Calculated properties

## Zr4NiCuP2 (Pm)
DFT-r2SCAN results
atomic volume: 16.9 Å³/atom

## Sr2CaPt4Sn3 (P-4m2)
DFT-r2SCAN results
atomic volume: 23.9 Å³/atom

## Y2RhIrGe2 (Pmc21)
DFT-r2SCAN results
atomic volume: 18.7 Å³/atom

## Y7Rh2S2 (Imm2)
DFT-r2SCAN results
atomic volume: 24.1 Å³/atom

## C18H3BF12 (Aea2)
r2SCAN+rVV10 results
atomic volume: 11.3 Å³/atom

## Li3Pb2NpS6 (C2/m)
DFT-r2SCAN results
atomic volume: 22.4 Å³/atom

## BaCa (Pmma)
DFT-r2SCAN results
atomic volume: 54.5 Å³/atom

## Ra2SrReO6 (R-3)
DFT-r2SCAN results
atomic volume: 16.2 Å³/atom

## C14H9IN4O2 (P-1)
r2SCAN+rVV10 results
atomic volume: 10.6 Å³/atom

## SrLaAg2Ge2 (P-3m1)
DFT-r2SCAN results
atomic volume: 25.0 Å³/atom

## RbCoH4 (C2/m)
DFT-r2SCAN results
atomic volume: 12.2 Å³/atom

## Y4NiPd3 (Pm)
DFT-r2SCAN results
atomic volume: 21.7 Å³/atom

## BiF3 (Cmcm)
r2SCAN+rVV10 results
atomic volume: 12.9 Å³/atom
lab value: BiF3 (Fm-3m): volume 12.09 Å³/atom (295 K, diffraction)

## La2ScCo9 (R-3m)
DFT-r2SCAN results
atomic volume: 15.0 Å³/atom

## Ca8P5H (I-4)
DFT-r2SCAN results
atomic volume: 23.4 Å³/atom

## Rh2AlSi (Cmcm)
DFT-r2SCAN results
atomic volume: 13.4 Å³/atom

## MnPtSbO6 (Pc)
r2SCAN+U results
atomic volume: 11.0 Å³/atom

## ZrZn2In (P4/mmm)
DFT-r2SCAN results
atomic volume: 18.1 Å³/atom

## LaPdGa4 (Cmcm)
DFT-r2SCAN results
atomic volume: 19.3 Å³/atom

## NaCaVCl6 (P-31c)
r2SCAN+U+rVV10 results
atomic volume: 24.5 Å³/atom

## Cu12ZnAl3 (P4/mmm)
DFT-r2SCAN results
atomic volume: 12.0 Å³/atom

## Ag8MnSe6 (Pmn21)
DFT-r2SCAN results
atomic volume: 22.2 Å³/atom

## PaZrN3 (C2/m)
DFT-r2SCAN results
atomic volume: 13.2 Å³/atom

## Ba2MnO4 (I4/mmm)
r2SCAN+U results
atomic volume: 14.6 Å³/atom

## Li2Sc2USe6 (C2/m)
DFT-r2SCAN results
atomic volume: 23.8 Å³/atom

## Ba3SiAs4 (Pnma)
r2SCAN+rVV10 results
atomic volume: 29.6 Å³/atom

## ZrMn4P2 (P42/mnm)
DFT-r2SCAN results
atomic volume: 13.2 Å³/atom

## Y5Ga2Ge (I4/mcm)
DFT-r2SCAN results
atomic volume: 25.4 Å³/atom

## Ba8NiRh2 (C2/m)
r2SCAN+rVV10 results
atomic volume: 45.2 Å³/atom

## MnRhIr6 (P4/mmm)
DFT-r2SCAN results
atomic volume: 14.0 Å³/atom

## RbCrOsO6 (P312)
DFT-r2SCAN results
atomic volume: 15.7 Å³/atom

## Cu2Mg3(AsO4)3 (C2/c)
r2SCAN+U results
atomic volume: 11.9 Å³/atom